First-principles data

When In2AlPSb2 [I-4m2] (on the lattice of In2AlAsSb2) is calculated with PET-MAD-S 1.6 (machine-learned potential), the bulk elastic modulus is 44 GPa.

When 2H-cuprous aluminate is calculated with MACE-MPA-0 (machine-learned potential), the atomic volume is 10.3 A^3/atom. When it is measured, the volume is 9.99 Å³/atom (diffraction).

We ran PBEsol on antifluorite magnesium stannide [No. 225] (remark: without LO-TO splitting) and found that its highest-frequency Γ mode without LO–TO splitting is 217 cm⁻¹. Measurements on it find a highest zone-centre phonon of 221 cm⁻¹ (antifluorite, ceramic, 300 K, Raman spectroscopy).

We ran LDA on PbZrN$_{2}$ [No. 156] (under 1.5 GPa) and found that its atomic volume is 18.5 A^3/atom.

We ran PBE on Sr$_{3}$FeIrO$_{6}$ [No. 167] and found that its net spin moment is 0.45 μB/atom.

We ran MACE-MPA-0 (machine-learned potential) on InGaAlP3 [P3m1] (on the lattice of InGaAlAs3) and found that its Hill shear modulus is 33.08 GPa, its Young's modulus E in the Hill approximation is 80.53 GPa, its single-crystal elastic constant C11 is 94.80 GPa, its single-crystal elastic constant C12 is 24.42 GPa, its single-crystal elastic constant C13 is 19.83 GPa and its single-crystal elastic constant C33 is 109.8 GPa.

When A15 Nb$_{3}$Ir ((001) biaxial strain, ε = +2.4%) is calculated with PBE+SOC (remark: doubtful: the k-mesh, or the interpolation on it, may be too coarse), the near-Fermi-level density of states (DOS, window half-width ≈ 0.2 eV) is 0.715 states/eV per atom.

We ran r2SCAN on Ag$_{3}$AsO$_{3}$ [No. 161] (remark: doubtful: it includes the strain energy of another functional's geometry) and found that its enthalpy of formation is -0.66 eV atom⁻¹.

We ran PBE on ordered Si$_{0.5}$Ge$_{0.5}$ [No. 164] and found that its atomic volume is 22.1 A^3/atom.

When ordered KTa$_{0.5}$Nb$_{0.5}$O$_{3}$ [No. 123] is calculated with SCAN, the calculated energy band gap is 1.98 eV. Measurements on KTa0.5Nb0.5O3 (alloy) find a band gap of 3.6 eV.

When Cd$_{2}$ZnF$_{6}$ [No. 71] (under 3 GPa) is calculated with LDA (remark: doubtful), the hole effective mass (harmonic mean over directions) is 3.376 m_e.

We ran r²SCAN+rVV10 on NbMoSe$_{4}$ [No. 187] (-3.6% (0001) biaxial strain, out-of-plane dimension fixed) and found that its near-Fermi-level density of states (DOS, window half-width ≈ 0.2 eV) is 0.469 states/eV per atom.

When InNaO [No. 123] is calculated with PBE, the near-Fermi-level density of states (DOS, window half-width ≈ 0.2 eV) is 0.220 states/eV per atom, the average electron speed at the Fermi level is 5.291 10⁵ m/s, the Hill shear modulus is 33.62 GPa, the Young's modulus E in the Hill approximation is 80.43 GPa, the single-crystal elastic constant C11 is 67.14 GPa and the single-crystal elastic constant C12 is 15.59 GPa.

We ran PET-OMat-S (machine-learned potential) on ordered Zr$_{0.125}$Hf$_{0.875}$Si [No. 65] and found that its atomic volume is 17.8 A^3/atom.

When ordered TiPtGe$_{0.5}$Si$_{0.5}$ [No. 115] ((001) biaxial strain, ε = +1.5%) is calculated with PBEsol, the lowest zone-centre optic mode frequency (negative when imaginary) is 111.7 cm⁻¹.

When Al$_{2}$S$_{3}$ (aluminium sulfide) [No. 167] is calculated with PBEsol+D3(BJ), the calculated energy band gap is 2.35 eV. Experimentally, Al2S3 (wurtzite) has a band gap of 4.1 eV (298 K).

We ran PBE+D3 on cubic lithium bismuthide and found that its calculated minimum direct energy gap is 1.341 eV.

When cubic SrTiO3 [Pm-3m] is calculated with PBE, the atomic volume is 12.2 A^3/atom. As measured, it has a volume of 11.91 Å³/atom (diffraction).

When AuRuC$_{2}$O$_{6}$ [No. 148] is calculated with PET-OMat-S (machine-learned potential) (remark: doubtful: it relaxed to a cell whose proportions differ from the given one's by over 8%), the atomic volume is 11.4 A^3/atom.

When HfGeSi$_{4}$N$_{8}$ [No. 6] (ε_[010] = +0.75%, uniaxial) is calculated with GFN1-xTB (tight binding), the E$_{strain}$ is 0.572 meV atom⁻¹ and the longitudinal stress in uniaxial tension (+) or compression (−) is 2.005 GPa.

When Mg3CdS4 [P-43m] (-4.5% biaxial strain in the (111) plane) is calculated with GW (G₀W₀@PBEsol), the calculated energy band gap is 3.94 eV.

When Ag$_{2}$NiSn [No. 216] (uniaxial [001] strain of -1.5%, laterally clamped) is calculated with PBE, the near-Fermi-level density of states (DOS, window half-width ≈ 0.2 eV) is 0.445 states/eV per atom, the average electron speed at the Fermi level is 7.555 10⁵ m/s, the E$_{strain}$ is 1.525 meV atom⁻¹ and the longitudinal stress in uniaxial tension (+) or compression (−) is -1.763 GPa.

We ran r2SCAN on ordered MoS$_{1.5}$Se$_{0.5}$ [No. 156] (sheared by +2.4% between the [11-20] and [0001] axes) and found that its hole effective mass (harmonic mean over directions) is 0.734 m_e.

We ran r2SCAN on ZrNbCN [No. 160] and found that its atomic volume is 11.7 A^3/atom.